DFT results

HISS gives the (001) surface of TiSe2 (Fd-3m) (5.0 Å film) a calculated Eg^dir of 1.837 eV. In experiments on TiSe2 (P-3c1), the band gap is 0.11 eV (film, 2 layers, 10 K, ARPES). PBEsol+SOC gives a (10-10) film of La2Pd6Al (about 10 Å thick (on the ordered crystal's own axes), with Ce for the outermost La) a total magnetic moment per atom of 0.10 Bohr magnetons per atom. GGA-PBEsol gives a (112̄0) slab of cesium rubidium sodium arsenide Cs₃RbNa₂As₂ (P3m1) (13.5 Å slab) a specific surface energy of 0.28 J/m^2. vdW-DF-C09 gives Se(S)× in Hf₃TaS₂Se₆ (P2/m) (36-atom simulation cell, with respect to the elemental phases) (remark: doubtful: it includes the strain energy of another functional's geometry) an E_form of 0.73 eV. GGA-PBEsol predicts that a (112̄0) slab of intermetallic Co₃Ni₂ (R3̄m) (3.7 Å slab) has an avg. NN distance rNN of 2.305 Å, a slab thickness between the outermost nuclei of 2.293 Å and a shortest interatomic distance d_min of 2.239 Å. r²SCAN+D3(BJ) predicts that a sheet of V2MoTe6 (C2/m) (2 layers) has an electron work function of 4.75 eV. vdW-DF-cx predicts that a nanosheet of MoReS₃Te (Pmn2₁) (1L) (remark: doubtful) has an electron work function of 4.59 eV. r²SCAN gives Bi(Mg) in magnesium copper oxide MgCu₂O₃ (Pmmn) (1 out of 8) a lattice parameter a of 4.062 Å, a cell parameter along the b axis of 9.476 Å, a lattice constant c of 3.241 Å, a ⟨dNN⟩ (dopant site, 6-fold coordination) of 2.356 Å and a per-atom volume change ΔV/V0 of 4.381 %. HSE gives a (101̄0) slab of intermetallic Be₂Ru (P6₃/mmc) (3.7 Å slab) (remark: doubtful: it includes the strain energy of another functional's geometry) a specific surface energy of 3.08 J/m^2. MACE-MPA-0 (machine-learned potential) gives a (101̄0) slab of calcium copper arsenide CaCuAs (P6̄2m) (11.7 Å slab) a specific surface energy of 0.83 J/m^2. rVV10 gives a neutral S-on-Mo antisite (site 2 of 3) in Mo2STe3 (P-6m2) (36-atom cell) (remark: doubtful: the moment doesn't fit the electron count, so bands are partly filled on this k-mesh) a calculated energy gap between occupied and unoccupied states of 0.000 eV. PBEsol+SOC predicts that intermetallic CoNi (C2/m) has a mean density of states in a window of roughly ±0.2 eV centred on EF of 1.086 states/eV per atom, a max. atomic spin moment ms of 1.640 μB and a maximum absolute m_orb over all atomic sites of 0.068 μB. In experiments on CoNi (alloy, Fm-3m), the ordered moment is 1.8 μB (for Co, neutron diffuse scattering). WC gives Ta(Ti) in strontium hafnium titanium oxide Sr₂HfTiO₆ (C2/m) (1 out of 4) (remark: doubtful: it includes the strain energy of another functional's geometry) an energy of substitution of 1.13 eV. HISS gives Ge substituting for Pd in VPd3 (Pm-3m) (1 in 24) (remark: doubtful) a mean density of states in a window of roughly ±0.4 eV centred on EF of 0.217 states/eV per atom and a cell spin magnetic moment of 16.26 μB. GGA-PBEsol predicts that Ti(Ta) in intermetallic Ta₄CuGa (P4/mcc) (1 out of 16) has a mean density of states in a window of roughly ±0.4 eV centred on EF of 0.738 states/eV per atom. PBEsol+DMFT gives Mn(Cu) in delafossite CuGaO₂ (x_Mn = 25%) a maximum PM-phase persistent d-shell moment of 4.390 μB and a maximum short-time (τ = 0) d-shell moment of 4.457 μB. r²SCAN+rVV10 predicts that a (101̄0) slab of intermetallic MoCo₅ (P6̄2m) (11.3 Å slab) (remark: doubtful) has an electron work function of 4.64 eV. BEEF-vdW predicts that a neutral Al vacancy (site 5 of 5) in GaAl5As5Sb (Pm) (48-atom cell, from the pure elements) has an E_form of 3.21 eV. GGA-PBEsol predicts that v(Se)× (site 3 of 4) in a sheet of tungsten vanadium selenide WV₃Se₈ (36 atoms per supercell) has a mean density of states in a window of roughly ±0.4 eV centred on EF of 0.513 states/eV per atom, a DOS spin polarization near EF of 0.16 %, a cell spin magnetic moment of 8.011 μB and a max. atomic spin moment ms of 0.833 μB. vdW-DF-cx predicts that Cs₂HfBr₄ClI (I4mm) has a mh* (harmonic average over directions) of 0.809 m_0 and an energy relative to the composition-weighted average of Cs₂HfBr₅I and Cs₂HfCl₅I in their I4mm forms of 2.445 meV per atom. SOGGA11 predicts that the potassium manganese fluoride K₂MnF₆ (Fm3̄m) has a max. atomic spin moment ms of 2.665 μB. GGA-PBEsol gives Sr(Ba) in barium copper sulfide BaCu₂S₂ (I4/mmm) (1 out of 5) a calculated energy gap between occupied and unoccupied states of 0.495 eV. LDA gives a (100) slab of intermetallic Y₂Pd₂Au (P4/mbm) (14.8 Å slab) (remark: doubtful: it includes the strain energy of another functional's geometry) a specific surface energy of 1.48 J/m^2. GGA-PBEsol gives a (100) thin film of rubidium nickel antimonide Rb₂NiSb₂ (thickness ≈ 7 Å, indices referred to the ordered cell, Bi substituted for the outermost Sb) a conduction band minimum below the vacuum level of 2.17 eV.